Relaxed structures from a DFT study of interstitial Ti in Dy2O3 (Ia-3)

They can include metastable forms and reference structures, such as a clean host or a free molecule. Learned potentials proposed many of the starting structures, and made any amorphous part.

A periodic cell (Dy32O48Ti, charge +2, net moment 2 μB), relaxed in HSE06:
81
Lattice="0 0 -10.5989 0 10.5989 0 10.5989 0 0" pbc="T T T"
Dy 0.027 5.285 -10.576
O 3.815 1.375 -9.575
O 6.768 3.924 -9.616
O 1.534 6.663 -9.545
O 8.972 9.197 -9.412
O 4.224 9.088 -9.252
O 9.549 1.519 -9.236
O 1.067 3.79 -9.221
O 6.502 6.929 -9.209
O 6.662 1.079 -9.101
O 3.943 4.284 -9.126
O 1.377 9.601 -9.145
O 9.211 6.487 -8.968
Dy 5.27 2.656 -8.308
Dy 0.192 7.972 -8.271
Dy 2.991 0.025 -7.974
Dy 7.642 5.109 -7.986
Ti 7.959 7.943 -7.956
Dy 8.275 0.178 -7.926
Dy 2.327 5.262 -7.938
Dy 0.049 2.631 -7.604
Dy 5.126 7.913 -7.64
O 6.706 9.399 -6.944
O 1.375 1.003 -6.786
O 9.255 4.208 -6.81
O 3.94 6.284 -6.766
O 4.251 1.497 -6.691
O 6.368 3.768 -6.675
O 1.094 6.798 -6.659
O 9.415 8.958 -6.703
O 6.945 6.689 -6.501
O 3.784 9.224 -6.367
O 9.149 1.363 -6.296
O 1.504 3.913 -6.337
Dy 5.292 0.002 -5.337
Dy 2.654 2.296 -5.301
Dy 7.975 2.977 -5.277
Dy 0.009 5.293 -5.306
Dy 5.339 5.276 -5.299
Dy 2.671 7.591 -5.268
Dy 0.018 10.562 -5.288
Dy 7.929 8.259 -5.125
O 6.79 1.36 -4.296
O 3.841 3.926 -4.283
O 9.104 6.647 -4.221
O 1.514 9.208 -4.248
O 1.033 1.461 -3.938
O 9.577 3.798 -3.926
O 4.3 6.774 -3.94
O 6.3 9.133 -3.938
O 3.941 1.016 -3.839
O 6.693 4.236 -3.802
O 1.391 6.324 -3.812
O 9.239 9.533 -3.781
Dy 5.303 2.638 -3.004
Dy 0.039 7.925 -2.99
Dy 2.312 0 -2.651
Dy 7.606 0.032 -2.668
Dy 3.007 5.288 -2.661
Dy 8.311 5.255 -2.644
Dy 0.015 2.649 -2.308
Dy 5.28 7.96 -2.324
O 9.224 1.051 -1.511
O 1.377 4.271 -1.475
O 6.679 6.354 -1.532
O 3.928 9.561 -1.501
O 6.34 1.488 -1.387
O 4.285 3.826 -1.375
O 9.617 6.753 -1.375
O 1.018 9.112 -1.373
O 3.805 6.679 -1.065
O 6.813 9.239 -1.091
O 1.478 1.362 -1.03
O 9.127 3.927 -1.016
Dy 7.988 7.627 -0.189
Dy 10.579 0.012 -0.014
Dy 7.942 2.31 -0.036
Dy 2.664 2.99 -0.012
Dy 5.301 5.325 -0.025
Dy 2.647 8.296 -0.045
Dy 5.309 10.593 -0.006

A periodic cell (Dy32O48Ti, charge +1, net moment 3 μB), relaxed in HSE06 with forces of up to 0.16 eV/Å left:
81
Lattice="0 0 -10.5989 0 10.5989 0 10.5989 0 0" pbc="T T T"
Dy 0.011 5.298 -10.583
O 3.815 1.371 -9.572
O 6.781 3.909 -9.597
O 1.534 6.659 -9.552
O 9.071 9.198 -9.459
O 4.231 9.093 -9.25
O 9.555 1.519 -9.239
O 1.058 3.795 -9.228
O 6.456 6.83 -9.212
O 6.664 1.073 -9.106
O 3.941 4.273 -9.12
O 9.214 6.439 -9.068
O 1.392 9.584 -9.132
Dy 5.277 2.651 -8.305
Dy 0.149 7.955 -8.281
Dy 2.993 0.021 -7.968
Dy 7.633 5.154 -7.967
Ti 7.959 7.943 -7.956
Dy 8.284 0.134 -7.944
Dy 2.324 5.266 -7.944
Dy 0.041 2.636 -7.607
Dy 5.17 7.931 -7.631
O 1.377 1.015 -6.792
O 9.254 4.215 -6.806
O 3.925 6.302 -6.779
O 6.703 9.447 -6.844
O 4.26 1.493 -6.684
O 6.362 3.768 -6.672
O 1.087 6.793 -6.661
O 9.462 9.056 -6.7
O 6.846 6.688 -6.452
O 3.785 9.227 -6.36
O 9.136 1.378 -6.314
O 1.503 3.916 -6.34
Dy 2.658 2.297 -5.304
Dy 7.97 2.979 -5.28
Dy 0.002 5.299 -5.311
Dy 5.332 5.291 -5.312
Dy 2.666 7.593 -5.277
Dy 0.005 10.569 -5.304
Dy 5.309 10.589 -5.33
Dy 7.947 8.27 -5.167
O 6.796 1.361 -4.285
O 3.829 3.924 -4.275
O 1.51 9.215 -4.257
O 9.108 6.649 -4.228
O 1.041 1.474 -3.937
O 9.574 3.797 -3.928
O 4.288 6.78 -3.939
O 6.317 9.12 -3.923
O 3.94 1.024 -3.827
O 6.686 4.245 -3.807
O 1.388 6.328 -3.812
O 9.242 9.54 -3.781
Dy 5.306 2.642 -3.004
Dy 0.036 7.932 -2.993
Dy 7.609 0.024 -2.664
Dy 3.006 5.29 -2.658
Dy 2.312 10.597 -2.654
Dy 8.308 5.263 -2.649
Dy 0.013 2.645 -2.309
Dy 5.283 7.955 -2.321
O 9.231 1.042 -1.507
O 1.379 4.262 -1.487
O 6.675 6.347 -1.532
O 3.931 9.559 -1.502
O 6.343 1.489 -1.385
O 4.277 3.813 -1.376
O 9.6 6.766 -1.391
O 1.03 9.106 -1.374
O 3.808 6.671 -1.056
O 6.809 9.237 -1.085
O 1.49 1.363 -1.038
O 9.121 3.925 -1.028
Dy 7.971 7.617 -0.146
Dy 7.947 2.308 -0.033
Dy 2.66 2.99 -0.008
Dy 5.313 5.317 -0.009
Dy 2.652 8.293 -0.037
Dy 5.316 10.586 -0.001
Dy 10.585 10.595 -0.001

A periodic cell (Dy32O48Ti, net moment 2 μB), relaxed in HSE06:
81
Lattice="0 0 -10.5989 0 10.5989 0 10.5989 0 0" pbc="T T T"
Dy 5.301 5.324 -10.592
Dy 10.592 5.31 -10.565
Dy 5.315 10.582 -10.581
Dy 10.568 10.589 -10.585
O 3.803 1.379 -9.566
O 6.765 3.904 -9.597
O 1.536 6.652 -9.556
O 9.07 9.205 -9.465
O 9.552 1.526 -9.238
O 1.047 3.798 -9.218
O 6.431 6.797 -9.213
O 4.213 9.108 -9.249
O 6.651 1.081 -9.098
O 3.927 4.27 -9.111
O 9.201 6.429 -9.085
O 1.376 9.597 -9.123
Dy 5.275 2.66 -8.301
Dy 0.101 7.942 -8.261
Dy 2.981 0.019 -7.963
Dy 7.629 5.187 -7.969
Dy 8.268 0.111 -7.927
Dy 2.318 5.278 -7.934
Ti 7.949 7.948 -7.948
Dy 0.024 2.638 -7.596
Dy 5.197 7.953 -7.636
O 1.372 1.027 -6.786
O 9.246 4.216 -6.799
O 3.922 6.299 -6.774
O 6.696 9.466 -6.812
O 4.252 1.499 -6.679
O 6.346 3.771 -6.659
O 9.466 9.099 -6.684
O 1.086 6.788 -6.648
O 6.827 6.691 -6.432
O 9.132 1.393 -6.299
O 1.495 3.918 -6.331
O 3.762 9.244 -6.341
Dy 2.652 2.298 -5.293
Dy 7.962 2.988 -5.278
Dy 5.329 5.307 -5.312
Dy 10.582 5.314 -5.316
Dy 2.665 7.598 -5.28
Dy 5.305 10.586 -5.332
Dy 10.596 10.572 -5.305
Dy 7.95 8.277 -5.183
O 6.79 1.372 -4.274
O 3.816 3.928 -4.269
O 9.1 6.655 -4.209
O 1.505 9.217 -4.244
O 1.036 1.487 -3.925
O 9.565 3.805 -3.919
O 4.275 6.789 -3.93
O 6.31 9.12 -3.919
O 3.931 1.032 -3.811
O 6.681 4.253 -3.795
O 1.379 6.332 -3.805
O 9.24 9.546 -3.769
Dy 5.295 2.648 -3.002
Dy 0.027 7.934 -2.983
Dy 7.597 0.026 -2.664
Dy 2.999 5.292 -2.653
Dy 2.299 0.005 -2.646
Dy 8.3 5.271 -2.634
Dy 0.003 2.649 -2.296
Dy 5.272 7.962 -2.315
O 9.216 1.044 -1.503
O 1.368 4.265 -1.487
O 6.657 6.35 -1.529
O 3.92 9.564 -1.493
O 6.332 1.492 -1.379
O 4.262 3.81 -1.373
O 9.588 6.776 -1.38
O 1.023 9.107 -1.368
O 3.794 6.679 -1.055
O 6.797 9.241 -1.089
O 1.482 1.368 -1.029
O 9.107 3.925 -1.024
Dy 7.947 7.619 -0.115
Dy 7.936 2.309 -0.02
Dy 2.646 2.999 -0.006
Dy 2.634 8.298 -0.018

A periodic cell (Dy32O48Ti, charge -1, net moment 1 μB), relaxed in HSE06:
81
Lattice="0 0 -10.5989 0 10.5989 0 10.5989 0 0" pbc="T T T"
Dy 5.311 5.339 -10.583
Dy 10.585 5.314 -10.558
Dy 5.326 10.573 -10.573
Dy 10.556 10.581 -10.584
O 3.806 1.379 -9.566
O 6.765 3.912 -9.606
O 1.541 6.647 -9.559
O 9.089 9.208 -9.467
O 9.559 1.537 -9.249
O 1.052 3.791 -9.214
O 6.425 6.801 -9.211
O 4.205 9.106 -9.248
O 6.651 1.093 -9.104
O 3.924 4.268 -9.108
O 9.209 6.423 -9.093
O 1.382 9.605 -9.13
Dy 5.282 2.667 -8.301
Dy 0.093 7.95 -8.262
Dy 2.983 0.019 -7.963
Dy 7.631 5.207 -7.957
Dy 8.267 0.091 -7.939
Dy 2.316 5.277 -7.934
Ti 7.949 7.948 -7.948
Dy 0.017 2.63 -7.596
Dy 5.205 7.945 -7.634
O 1.374 1.029 -6.788
O 9.247 4.203 -6.793
O 3.916 6.29 -6.767
O 6.688 9.473 -6.806
O 4.247 1.506 -6.683
O 9.473 9.097 -6.686
O 6.339 3.76 -6.648
O 1.095 6.79 -6.65
O 6.806 6.688 -6.43
O 9.133 1.386 -6.29
O 1.492 3.918 -6.331
O 3.758 9.249 -6.338
Dy 2.65 2.298 -5.291
Dy 7.963 2.983 -5.278
Dy 5.341 5.314 -5.313
Dy 10.57 5.324 -5.326
Dy 2.668 7.595 -5.281
Dy 5.313 10.582 -5.34
Dy 10.587 10.557 -5.314
Dy 7.946 8.265 -5.209
O 6.789 1.373 -4.27
O 3.812 3.927 -4.264
O 9.105 6.65 -4.202
O 1.509 9.213 -4.245
O 1.037 1.488 -3.927
O 9.566 3.806 -3.919
O 4.27 6.788 -3.925
O 6.291 9.13 -3.916
O 3.929 1.036 -3.81
O 6.684 4.248 -3.792
O 1.38 6.331 -3.807
O 9.251 9.559 -3.759
Dy 5.293 2.649 -3
Dy 0.02 7.933 -2.983
Dy 7.596 0.016 -2.669
Dy 2.299 0.006 -2.648
Dy 3 5.291 -2.65
Dy 8.301 5.281 -2.629
Dy 0.005 2.648 -2.298
Dy 5.278 7.963 -2.315
O 9.214 1.049 -1.506
O 1.37 4.261 -1.488
O 6.646 6.337 -1.539
O 3.919 9.565 -1.492
O 6.332 1.491 -1.38
O 4.262 3.81 -1.371
O 9.607 6.766 -1.383
O 1.028 9.108 -1.372
O 3.79 6.683 -1.053
O 6.791 9.246 -1.095
O 1.486 1.369 -1.034
O 9.109 3.924 -1.028
Dy 7.952 7.63 -0.09
Dy 7.934 2.314 -0.019
Dy 2.649 2.999 -0.007
Dy 2.631 8.301 -0.017

A periodic cell (Dy32O48Ti, charge -1, net moment 1 μB), relaxed in HSE06 with forces of up to 0.11 eV/Å left:
81
Lattice="0 0 -10.5989 0 10.5989 0 10.5989 0 0" pbc="T T T"
Dy 5.311 5.325 -10.587
Dy 10.588 5.312 -10.572
Dy 10.578 10.586 -10.587
Dy 5.362 10.534 -10.537
O 3.816 1.368 -9.562
O 6.786 3.919 -9.584
O 1.526 6.646 -9.558
O 9.131 9.198 -9.493
O 9.548 1.522 -9.244
O 1.05 3.785 -9.225
O 6.411 6.763 -9.194
O 4.176 9.094 -9.24
O 6.662 1.126 -9.09
O 3.927 4.265 -9.114
O 9.19 6.405 -9.132
O 1.38 9.598 -9.116
Dy 5.274 2.669 -8.297
Dy 0.075 7.924 -8.248
Dy 2.982 0.02 -7.96
Dy 8.266 0.096 -7.966
Ti 7.944 7.954 -7.954
Dy 7.64 5.211 -7.921
Dy 2.319 5.276 -7.935
Dy 0.03 2.627 -7.6
Dy 5.215 7.962 -7.641
O 1.376 1.029 -6.781
O 9.231 4.149 -6.814
O 3.921 6.294 -6.776
O 6.702 9.491 -6.773
O 4.251 1.512 -6.673
O 6.35 3.776 -6.652
O 1.145 6.808 -6.662
O 9.486 9.142 -6.708
O 6.758 6.701 -6.407
O 9.117 1.375 -6.307
O 1.479 3.932 -6.338
O 3.773 9.249 -6.339
Dy 10.512 5.386 -5.384
Dy 2.643 2.314 -5.296
Dy 7.964 2.978 -5.269
Dy 5.321 5.308 -5.306
Dy 2.671 7.599 -5.278
Dy 5.31 10.58 -5.323
Dy 10.591 10.569 -5.308
Dy 7.984 8.252 -5.225
O 6.785 1.37 -4.267
O 3.807 3.926 -4.257
O 1.512 9.224 -4.246
O 9.091 6.662 -4.149
O 1.04 1.492 -3.929
O 9.559 3.817 -3.932
O 4.269 6.782 -3.924
O 6.304 9.111 -3.924
O 3.927 1.04 -3.808
O 6.673 4.244 -3.786
O 1.367 6.338 -3.817
O 9.252 9.556 -3.771
Dy 5.294 2.642 -2.987
Dy 0.023 7.933 -2.978
Dy 7.601 0.015 -2.671
Dy 2.984 5.294 -2.655
Dy 2.311 0.005 -2.645
Dy 8.296 5.277 -2.626
Dy 0.003 2.657 -2.315
Dy 5.276 7.961 -2.318
O 9.224 1.051 -1.512
O 1.37 4.258 -1.491
O 6.646 6.34 -1.527
O 3.928 9.562 -1.484
O 6.335 1.484 -1.369
O 4.258 3.807 -1.37
O 9.597 6.781 -1.371
O 1.032 9.113 -1.37
O 6.8 9.238 -1.127
O 1.491 1.372 -1.042
O 9.114 3.923 -1.029
O 3.787 6.672 -1.049
Dy 7.923 7.635 -0.082
Dy 7.935 2.317 -0.028
Dy 2.653 2.987 -0.004
Dy 2.629 8.297 -0.015

A periodic cell (Dy32O48Ti, charge -2), relaxed in HSE06:
81
Lattice="0 0 -10.5989 0 10.5989 0 10.5989 0 0" pbc="T T T"
Dy 5.313 5.332 -10.576
Dy 10.578 5.312 -10.565
Dy 10.567 10.575 -10.584
Dy 5.367 10.531 -10.529
O 3.817 1.373 -9.559
O 6.779 3.918 -9.607
O 1.532 6.636 -9.565
O 9.134 9.197 -9.5
O 9.564 1.53 -9.261
O 1.052 3.781 -9.221
O 6.4 6.764 -9.198
O 4.169 9.101 -9.24
O 6.655 1.127 -9.1
O 3.923 4.261 -9.112
O 9.195 6.396 -9.143
O 1.38 9.607 -9.117
Dy 5.29 2.677 -8.297
Dy 0.056 7.916 -8.254
Dy 2.98 0.02 -7.961
Dy 8.261 0.062 -7.971
Ti 7.947 7.951 -7.95
Dy 7.643 5.242 -7.917
Dy 2.319 5.276 -7.935
Dy 0.012 2.62 -7.6
Dy 5.234 7.971 -7.636
O 1.378 1.035 -6.783
O 9.241 4.158 -6.801
O 3.918 6.286 -6.777
O 6.699 9.498 -6.765
O 4.248 1.515 -6.677
O 1.141 6.799 -6.658
O 9.498 9.143 -6.702
O 6.333 3.767 -6.635
O 6.752 6.702 -6.396
O 9.122 1.38 -6.287
O 1.48 3.926 -6.338
O 3.766 9.259 -6.332
Dy 10.515 5.38 -5.383
Dy 2.645 2.312 -5.293
Dy 7.963 2.978 -5.277
Dy 5.332 5.319 -5.311
Dy 2.676 7.599 -5.287
Dy 5.32 10.582 -5.331
Dy 10.586 10.563 -5.319
Dy 7.979 8.252 -5.243
O 6.785 1.375 -4.262
O 3.804 3.927 -4.253
O 9.098 6.656 -4.158
O 1.519 9.22 -4.245
O 1.045 1.492 -3.927
O 9.559 3.818 -3.927
O 4.262 6.784 -3.921
O 6.291 9.118 -3.919
O 3.928 1.044 -3.805
O 6.675 4.246 -3.782
O 1.371 6.339 -3.819
O 9.262 9.562 -3.767
Dy 5.293 2.645 -2.987
Dy 0.021 7.934 -2.979
Dy 7.601 0.008 -2.677
Dy 2.985 5.293 -2.653
Dy 2.311 0.005 -2.645
Dy 8.296 5.285 -2.621
Dy 0.004 2.652 -2.313
Dy 5.278 7.962 -2.319
O 9.221 1.049 -1.515
O 1.37 4.252 -1.494
O 6.636 6.333 -1.532
O 3.925 9.557 -1.481
O 6.338 1.481 -1.373
O 4.255 3.806 -1.371
O 9.609 6.774 -1.38
O 1.038 9.11 -1.375
O 3.781 6.676 -1.051
O 6.796 9.242 -1.128
O 1.494 1.371 -1.043
O 9.114 3.92 -1.036
Dy 7.927 7.637 -0.063
Dy 7.936 2.319 -0.02
Dy 2.653 2.987 -0.006
Dy 2.623 8.297 -0.007

A periodic cell (Dy32O48Ti, charge +4), relaxed in DD-RSH-CAM with forces of up to 0.14 eV/Å left:
81
Lattice="0 0 -10.5989 0 10.5989 0 10.5989 0 0" pbc="T T T"
Dy 7.903 7.601 -10.594
O 3.822 1.38 -9.565
O 6.781 3.915 -9.57
O 1.478 6.719 -9.531
O 9.132 9.256 -9.395
O 0.999 3.855 -9.253
O 6.672 1.112 -9.163
O 6.311 6.792 -9.223
O 4.252 9.122 -9.228
O 9.916 1.205 -9.07
O 3.894 4.254 -9.122
O 9.178 6.261 -9.139
O 1.262 9.668 -8.954
Dy 5.267 2.709 -8.308
Dy 10.544 7.679 -8.295
Dy 2.336 5.301 -7.95
Dy 7.536 5.3 -7.951
Dy 7.969 10.597 -7.952
Ti 0.121 0.003 -7.946
Dy 3.186 0 -7.95
Dy 10.544 2.927 -7.606
Dy 5.267 7.89 -7.592
O 1.265 0.936 -6.942
O 9.177 4.34 -6.76
O 3.894 6.345 -6.777
O 9.915 9.395 -6.829
O 4.252 1.478 -6.672
O 6.312 3.807 -6.677
O 6.672 9.487 -6.737
O 0.998 6.746 -6.648
O 9.139 1.341 -6.51
O 1.48 3.881 -6.369
O 6.781 6.684 -6.331
O 3.822 9.22 -6.334
Dy 2.707 2.353 -5.276
Dy 7.903 2.998 -5.307
Dy 5.285 5.317 -5.281
Dy 2.619 7.63 -5.292
Dy 0.001 5.283 -5.221
Dy 7.884 8.243 -5.221
Dy 5.268 10.575 -5.236
Dy 10.504 0.117 -5.001
O 6.806 1.347 -4.285
O 3.791 3.929 -4.266
O 9.101 6.669 -4.253
O 1.441 9.29 -4.244
O 1.099 1.566 -3.929
O 9.525 3.763 -3.935
O 4.226 6.811 -3.924
O 6.351 9.065 -3.913
O 3.944 1.058 -3.796
O 6.668 4.253 -3.82
O 1.37 6.352 -3.793
O 9.188 9.531 -3.773
Dy 5.296 2.684 -2.995
Dy 0.006 7.9 -2.991
Dy 2.369 0.001 -2.65
Dy 2.989 5.299 -2.651
Dy 8.258 5.3 -2.651
Dy 7.547 0 -2.65
Dy 0.007 2.7 -2.309
Dy 5.297 7.914 -2.307
O 9.188 1.067 -1.528
O 1.37 4.248 -1.508
O 6.667 6.345 -1.482
O 3.943 9.54 -1.506
O 6.352 1.534 -1.388
O 4.227 3.789 -1.377
O 9.525 6.835 -1.367
O 1.1 9.032 -1.371
O 1.44 1.31 -1.055
O 9.101 3.929 -1.048
O 3.789 6.67 -1.036
O 6.804 9.252 -1.016
Dy 10.504 10.481 -0.297
Dy 5.267 0.025 -0.066
Dy 7.885 2.356 -0.079
Dy 0.001 5.317 -0.08
Dy 2.62 2.969 -0.01
Dy 5.284 5.282 -0.02
Dy 2.707 8.246 -0.025

A periodic cell (Dy32O48Ti, charge +3, net moment 1 μB), relaxed in DD-RSH-CAM with forces of up to 0.12 eV/Å left:
81
Lattice="0 0 -10.5989 0 10.5989 0 10.5989 0 0" pbc="T T T"
Dy 0.047 5.276 -10.583
O 3.823 1.386 -9.577
O 6.783 3.967 -9.605
O 1.543 6.655 -9.536
O 8.923 9.166 -9.371
O 4.195 9.09 -9.258
O 9.528 1.506 -9.233
O 1.072 3.781 -9.215
O 6.652 1.106 -9.101
O 3.951 4.301 -9.135
O 6.615 7.117 -9.15
O 1.368 9.605 -9.146
O 9.204 6.545 -8.922
Dy 5.263 2.676 -8.306
Dy 0.248 7.953 -8.268
Dy 2.986 0.046 -7.986
Dy 7.684 5.098 -7.963
Ti 7.959 7.943 -7.956
Dy 8.233 0.189 -7.949
Dy 2.332 5.241 -7.926
Dy 0.055 2.611 -7.606
Dy 5.07 7.933 -7.644
O 6.713 9.341 -6.99
O 1.368 0.987 -6.777
O 9.264 4.181 -6.811
O 3.951 6.281 -6.766
O 9.302 8.768 -6.762
O 4.247 1.506 -6.697
O 6.389 3.781 -6.679
O 1.124 6.796 -6.654
O 6.994 6.72 -6.541
O 3.775 9.23 -6.376
O 9.134 1.321 -6.307
O 1.495 3.901 -6.335
Dy 5.271 0.011 -5.328
Dy 2.652 2.296 -5.299
Dy 7.983 2.966 -5.271
Dy 0.011 5.29 -5.305
Dy 5.331 5.258 -5.293
Dy 0.028 10.586 -5.253
Dy 2.682 7.586 -5.248
Dy 7.9 8.219 -5.062
O 6.778 1.362 -4.309
O 3.84 3.923 -4.283
O 9.096 6.631 -4.194
O 1.509 9.204 -4.249
O 1.025 1.454 -3.935
O 9.578 3.794 -3.923
O 4.317 6.77 -3.939
O 6.282 9.143 -3.938
O 3.932 1.018 -3.84
O 6.699 4.231 -3.804
O 1.395 6.323 -3.817
O 9.228 9.516 -3.803
Dy 5.3 2.636 -3.011
Dy 0.05 7.915 -2.994
Dy 7.603 0.055 -2.681
Dy 3.008 5.289 -2.666
Dy 8.314 5.233 -2.632
Dy 2.31 10.597 -2.647
Dy 0.018 2.651 -2.302
Dy 5.269 7.971 -2.319
O 9.218 1.056 -1.509
O 1.386 4.27 -1.473
O 6.689 6.371 -1.51
O 3.924 9.563 -1.496
O 6.339 1.494 -1.39
O 4.293 3.833 -1.378
O 9.635 6.743 -1.375
O 1.001 9.116 -1.374
O 3.809 6.682 -1.064
O 6.822 9.255 -1.119
O 1.478 1.363 -1.03
O 9.139 3.925 -1.004
Dy 8.017 7.667 -0.251
Dy 5.29 5.3 -0.06
Dy 2.637 8.3 -0.065
Dy 10.586 0.029 -0.019
Dy 7.934 2.322 -0.042
Dy 2.666 2.991 -0.014
Dy 5.307 10.596 -0.008

A periodic cell (Dy32O48Ti, charge +2, net moment 2 μB), relaxed in DD-RSH-CAM:
81
Lattice="0 0 -10.5989 0 10.5989 0 10.5989 0 0" pbc="T T T"
Dy 0.026 5.287 -10.577
O 3.817 1.375 -9.572
O 6.769 3.924 -9.61
O 1.531 6.665 -9.542
O 8.975 9.194 -9.411
O 9.546 1.516 -9.233
O 1.068 3.793 -9.22
O 6.503 6.926 -9.206
O 4.222 9.088 -9.249
O 6.665 1.081 -9.102
O 3.942 4.282 -9.127
O 1.378 9.595 -9.144
O 9.209 6.488 -8.971
Dy 5.27 2.655 -8.308
Dy 0.187 7.97 -8.271
Dy 2.99 0.025 -7.974
Dy 7.642 5.115 -7.984
Ti 7.959 7.943 -7.956
Dy 8.275 0.172 -7.928
Dy 2.327 5.263 -7.938
Dy 0.049 2.632 -7.604
Dy 5.131 7.915 -7.639
O 6.708 9.398 -6.941
O 1.376 1.005 -6.785
O 9.252 4.206 -6.81
O 3.939 6.29 -6.767
O 4.25 1.494 -6.692
O 6.371 3.771 -6.678
O 1.097 6.797 -6.662
O 9.414 8.961 -6.706
O 6.942 6.692 -6.502
O 3.787 9.221 -6.37
O 9.148 1.364 -6.302
O 1.502 3.912 -6.339
Dy 5.293 0 -5.336
Dy 2.654 2.297 -5.301
Dy 7.975 2.976 -5.277
Dy 0.008 5.294 -5.307
Dy 5.338 5.276 -5.3
Dy 2.671 7.591 -5.268
Dy 0.016 10.563 -5.289
Dy 7.931 8.259 -5.13
O 6.789 1.36 -4.294
O 3.843 3.924 -4.281
O 9.104 6.65 -4.22
O 1.511 9.207 -4.247
O 1.035 1.46 -3.937
O 9.575 3.8 -3.925
O 4.297 6.773 -3.939
O 6.306 9.132 -3.937
O 3.94 1.018 -3.84
O 6.694 4.234 -3.805
O 1.391 6.327 -3.814
O 9.236 9.53 -3.785
Dy 5.303 2.638 -3.004
Dy 0.038 7.925 -2.99
Dy 2.312 0 -2.651
Dy 7.607 0.032 -2.667
Dy 3.006 5.288 -2.662
Dy 8.311 5.255 -2.646
Dy 0.015 2.649 -2.309
Dy 5.28 7.96 -2.324
O 9.223 1.053 -1.508
O 1.379 4.268 -1.473
O 6.681 6.356 -1.529
O 3.928 9.559 -1.499
O 6.342 1.486 -1.388
O 4.283 3.827 -1.376
O 9.611 6.754 -1.376
O 1.02 9.113 -1.374
O 3.807 6.68 -1.066
O 6.813 9.236 -1.093
O 1.476 1.363 -1.032
O 9.128 3.926 -1.019
Dy 7.987 7.626 -0.183
Dy 10.58 0.012 -0.013
Dy 7.942 2.311 -0.036
Dy 2.664 2.99 -0.011
Dy 5.302 5.324 -0.024
Dy 2.647 8.296 -0.045
Dy 5.31 10.591 -0.005

A periodic cell (Dy32O48Ti, charge +1, net moment 3 μB), relaxed in DD-RSH-CAM with forces of up to 0.17 eV/Å left:
81
Lattice="0 0 -10.5989 0 10.5989 0 10.5989 0 0" pbc="T T T"
Dy 0.01 5.299 -10.585
O 3.817 1.372 -9.569
O 6.783 3.909 -9.591
O 1.53 6.662 -9.549
O 9.075 9.196 -9.459
O 9.551 1.515 -9.236
O 1.059 3.798 -9.227
O 6.456 6.825 -9.209
O 4.229 9.093 -9.247
O 6.666 1.075 -9.106
O 3.941 4.27 -9.121
O 9.212 6.439 -9.072
O 1.392 9.578 -9.131
Dy 5.278 2.651 -8.304
Dy 0.14 7.953 -8.28
Dy 2.993 0.02 -7.968
Dy 7.634 5.163 -7.965
Ti 7.959 7.943 -7.956
Dy 8.283 0.125 -7.946
Dy 2.325 5.267 -7.944
Dy 0.04 2.636 -7.607
Dy 5.179 7.933 -7.631
O 1.378 1.017 -6.791
O 9.251 4.213 -6.806
O 3.925 6.308 -6.781
O 6.706 9.447 -6.84
O 4.259 1.489 -6.685
O 6.366 3.772 -6.675
O 1.089 6.792 -6.664
O 9.462 9.06 -6.703
O 6.842 6.69 -6.452
O 3.789 9.224 -6.363
O 9.135 1.377 -6.321
O 1.501 3.915 -6.342
Dy 2.658 2.298 -5.305
Dy 7.97 2.978 -5.281
Dy 0.001 5.301 -5.313
Dy 5.33 5.291 -5.313
Dy 2.665 7.594 -5.277
Dy 0.004 10.571 -5.304
Dy 5.309 10.587 -5.328
Dy 7.949 8.269 -5.176
O 6.795 1.362 -4.282
O 3.83 3.923 -4.272
O 1.507 9.214 -4.256
O 9.108 6.652 -4.226
O 1.044 1.473 -3.935
O 9.571 3.8 -3.928
O 4.286 6.779 -3.938
O 6.324 9.119 -3.922
O 3.938 1.027 -3.828
O 6.687 4.244 -3.81
O 1.388 6.33 -3.814
O 9.239 9.536 -3.785
Dy 5.307 2.642 -3.004
Dy 0.035 7.932 -2.992
Dy 7.61 0.024 -2.663
Dy 3.006 5.291 -2.658
Dy 2.312 10.596 -2.654
Dy 8.308 5.263 -2.65
Dy 0.012 2.645 -2.309
Dy 5.283 7.955 -2.321
O 9.23 1.044 -1.503
O 1.381 4.26 -1.486
O 6.678 6.35 -1.528
O 3.93 9.556 -1.5
O 6.345 1.487 -1.385
O 4.274 3.814 -1.377
O 9.593 6.767 -1.391
O 1.032 9.107 -1.375
O 3.812 6.672 -1.057
O 6.809 9.234 -1.087
O 1.488 1.365 -1.04
O 9.122 3.925 -1.03
Dy 7.969 7.618 -0.137
Dy 7.947 2.308 -0.032
Dy 2.66 2.99 -0.007
Dy 5.315 5.315 -0.009
Dy 2.652 8.293 -0.037
Dy 5.317 10.585 0.001
Dy 10.587 10.595 0
